First-principles data

We ran r2SCAN on Zn4Co3Fe (P4/mmm) ((001)-plane biaxial strain: +3%) and found that its lattice constant a is 2.693 Å, its lattice constant c is 13.77 Å, its density is 8.213 g/cm³, its mean distance to the nearest neighbour is 2.559 Å, its shortest distance from Zn to its first shell of neighbours is 2.547 Å and its longest distance from Zn to its first shell of neighbours is 2.693 Å. When V2KBr6 (P-31m) (collinear AFM, moments changing sign from one (0001) plane to the next) is calculated with r2SCAN, the lattice constant a is 6.733 Å, the lattice constant c is 7.214 Å, the density is 3.637 g/cm³ and the mean distance to the nearest neighbour is 2.666 Å. When As4Te5 (P21/m) (at 2 GPa) is calculated with HSE06+D3, the lattice constant a is 7.695 Å, the lattice constant b is 8.387 Å, the lattice constant c is 8.456 Å, the density is 5.826 g/cm³, the mean distance to the nearest neighbour is 2.562 Å and the shortest distance from As to its first shell of neighbours is 2.475 Å. When gamma-PbCsI3 (Pnma) is calculated with HSE06, the lattice constant a is 10.78 Å, the lattice constant b is 4.864 Å, the lattice constant c is 18.10 Å, the density is 5.044 g/cm³, the mean distance to the nearest neighbour is 3.338 Å and the shortest distance from Cs to its first shell of neighbours is 3.960 Å. Measurements on it find a = 10.45, b = 4.796, c = 17.76 Å (295 K, diffraction, on the paper's own axes). We ran r2SCAN on CdSnAs2 (Ama2) (-0.75% biaxial strain in the (001) plane) and found that its lattice constant a is 8.623 Å, its lattice constant b is 8.602 Å, its lattice constant c is 12.24 Å, its density is 5.574 g/cm³, its mean distance to the nearest neighbour is 2.604 Å and its shortest distance from Sn to its first shell of neighbours is 2.539 Å. When unstrained CdSnAs2 (chalcopyrite, I-42d) is measured, the density is 5.72 g/cm³. When Al4AsSb3 (Fmm2) is calculated with HSE06, the lattice constant a is 8.551 Å, the lattice constant b is 8.552 Å, the lattice constant c is 12.07 Å, the density is 4.123 g/cm³ and the mean distance to the nearest neighbour is 2.555 Å. We ran r2SCAN on K2Te5 (C2/m) and found that its lattice constant a is 11.23 Å, its lattice constant b is 9.070 Å, its lattice constant c is 5.818 Å, its density is 4.475 g/cm³, its mean distance to the nearest neighbour is 3.068 Å and its β of the conventional cell is 116.2 °. We ran r2SCAN on Sr2PtCoSi2 (P-4m2) (+1.6% biaxial strain in the (001) plane) and found that its lattice constant a is 4.012 Å, its lattice constant c is 8.979 Å, its density is 5.576 g/cm³, its mean distance to the nearest neighbour is 2.646 Å, its shortest distance from Sr to its first shell of neighbours is 3.193 Å and its longest distance from Sr to its first shell of neighbours is 3.389 Å. When In2Rh4HfSi (P4/mmm) ((001)-plane biaxial strain: -1%) is calculated with r2SCAN, the lattice constant a is 4.235 Å, the lattice constant c is 6.926 Å, the density is 11.34 g/cm³, the mean distance to the nearest neighbour is 2.694 Å, the shortest distance from Hf to its first shell of neighbours is 2.825 Å and the longest distance from Hf to its first shell of neighbours is 2.994 Å. We ran r2SCAN on Bi2MgBa2 (Cmc2_1) (uniaxial strain ∥ [010]: -0.8%) and found that its lattice constant a is 5.013 Å, its lattice constant b is 18.58 Å, its lattice constant c is 8.667 Å, its density is 5.899 g/cm³, its mean distance to the nearest neighbour is 3.195 Å and its shortest distance from Mg to its first shell of neighbours is 2.958 Å. We ran r2SCAN on chalcopyrite GaAgTe2 and found that its lattice constant a is 6.356 Å, its lattice constant c is 12.14 Å, its density is 5.863 g/cm³ and its mean distance to the nearest neighbour is 2.678 Å. When GaAgTe2 (I-42d) is measured, a = 6.288, c = 11.94 Å and the density is 6.05 g/cm³ (chalcopyrite, X-ray). When SrGe2P2 (R-3m) is calculated with r2SCAN+rVV10, the lattice constant a is 3.877 Å, the lattice constant c is 25.15 Å, the density is 4.487 g/cm³, the mean distance to the nearest neighbour is 2.617 Å, the shortest distance from Ge to its first shell of neighbours is 2.514 Å and the longest distance from Ge to its first shell of neighbours is 2.514 Å. When CuIr2Zr3 (Cmmm) is calculated with r2SCAN, the lattice constant a is 4.575 Å, the lattice constant b is 13.80 Å, the lattice constant c is 3.351 Å, the density is 11.32 g/cm³, the mean distance to the nearest neighbour is 2.831 Å and the shortest distance from Cu to its first shell of neighbours is 2.826 Å. We ran r2SCAN on Pb2MnWO6 (Fm-3m) and found that its lattice constant a is 8.094 Å, its density is 9.385 g/cm³ and its mean distance to the nearest neighbour is 2.133 Å. When NiYGe2 (Cmcm) is calculated with r2SCAN, the lattice constant a is 4.102 Å, the lattice constant b is 16.69 Å, the lattice constant c is 4.106 Å, the density is 6.919 g/cm³, the mean distance to the nearest neighbour is 2.508 Å and the shortest distance from Ge to its first shell of neighbours is 2.282 Å. When Mo3NbTa2 (I4/mmm) ((001)-plane biaxial strain: -0.75%) is calculated with r2SCAN, the lattice constant a is 4.515 Å, the lattice constant c is 19.46 Å, the density is 12.43 g/cm³, the mean distance to the nearest neighbour is 2.777 Å, the shortest distance from Nb to its first shell of neighbours is 2.778 Å and the longest distance from Nb to its first shell of neighbours is 2.781 Å.